formula, symmetry, case, theory, remark, result, expt.
zinc blende AlN with Mg on 25% of the cation sites and Si on 25% of the cation sites, -, "stress-free, one quasi-random Al24Mg12Si12N48 cell", DFT (r2SCAN), not checked against measurements, lattice parameter a 4.391 angstrom, -
SrHfO₃ perovskite with 2 Nb on Hf sites and 1 strontium vacancy per 8 f.u., -, "lowest-energy configuration found, zero stress, space group P1, pseudocubic axes with a ≤ b ≤ c", DFT (PBEsol), not checked against measurements, lattice parameter a 4.034 angstrom; unit-cell edge length b 4.042 angstrom; lattice constant c 4.054 angstrom; unit-cell volume per formula unit (V/Z) 66.11 Å^3; mean interoctahedral B–X–B bond angle 159.9 °; maximum lattice angle deviation from 90° 0.2 °, -
rutile TiO2 with 1 Al for Ti and 1 Ta for Ti in 8 formula units, -, "lowest arrangement found, (001) film at -2% biaxial strain, space group Cm, the ideal rutile cell's axes a ≤ b", DFT-LDA, not checked against measurements, lattice parameter a 4.460 angstrom; unit-cell edge length b 4.460 angstrom; lattice constant c 2.970 angstrom; unit-cell volume per formula unit (V/Z) 29.53 Å^3; maximum lattice angle deviation from 90° 0.3 °, -
wurtzite AlN with Gd on 16.7% of the cation sites, -, "(0001) film at +2% biaxial strain, one quasi-random Al40Gd8N48 cell", DFT (PBEsol), not checked against measurements, lattice parameter a 3.299 angstrom; c 5.017 angstrom, -
Sc-doped rocksalt ZnO with Sc on 4.17% of cation sites and charge-compensating cation vacancies on 2.08%, -, "zero external stress, random alloy modelled by one Zn₄₅Sc₂O₄₈ SQS", DFT-LDA, -, lattice parameter a 4.217 angstrom, -
"h-BN-like Al₀.₇₅Sc₀.₂₅N with 8.33% Y substitution on the cation sublattice, layers constrained to be planar", -, "pinned to the wurtzite polymorph's (0001) surface mesh, biaxial in-plane strain of -1%, cation disorder from a single Al₃₂Sc₁₂Y₄N₄₈ SQS", DFT (r2SCAN), not checked against measurements, lattice parameter a 3.254 angstrom; c 4.650 angstrom, -
"h-BN-like GaN with 50% Y substitution on the cation sublattice, layers constrained to be planar", -, "zero external stress, random alloy modelled by one Ga₂₄Y₂₄N₄₈ SQS", r2SCAN+rVV10, not checked against measurements, lattice parameter a 3.661 angstrom; c 4.840 angstrom, -
SrPt3Al2, P6/mmm, -, DFT (r2SCAN), the lattice has imaginary phonons at 295 K in one or more functionals, lattice parameter a 5.6931 angstrom; lattice constant c 3.8987 angstrom, "a = 5.663, c = 3.894 Å (293 K, diffraction)"
"h-BN-like GaN with 16.7% La substitution on the cation sublattice, layers constrained to be planar", -, "pinned to the wurtzite polymorph's (0001) surface mesh, biaxial in-plane strain of -1%, cation disorder from a single Ga₄₀La₈N₄₈ SQS", DFT (PBEsol), not checked against measurements, lattice parameter a 3.283 angstrom; c 5.679 angstrom, -
layered hexagonal (held flat) Al0.83Sc0.17N with Ga on 16.7% of the cation sites, -, "stress-free, one quasi-random Al32Sc8Ga8N48 cell", r2SCAN+rVV10, -, lattice parameter a 3.364 angstrom; c 4.287 angstrom, -
rutile-type TiO₂ with 1 Pb on the Ti sublattice and 2 F on the O sublattice per 8-formula-unit cell, -, "stress-free orthorhombic cell (Imm2), most stable ordering examined, axes of the rutile prototype with a ≤ b", DFT (PBEsol), not checked against measurements, lattice parameter a 4.991 angstrom; unit-cell edge length b 4.991 angstrom; lattice constant c 2.972 angstrom; unit-cell volume per formula unit (V/Z) 36.38 Å^3; maximum lattice angle deviation from 90° 10.6 °, -
layered hexagonal (held flat) Al0.75Sc0.25N with B on 12.5% of the cation sites, -, "stress-free, one quasi-random Al30Sc12B6N48 cell", r2SCAN+rVV10, not checked against measurements, lattice parameter a 3.299 angstrom; c 4.417 angstrom, -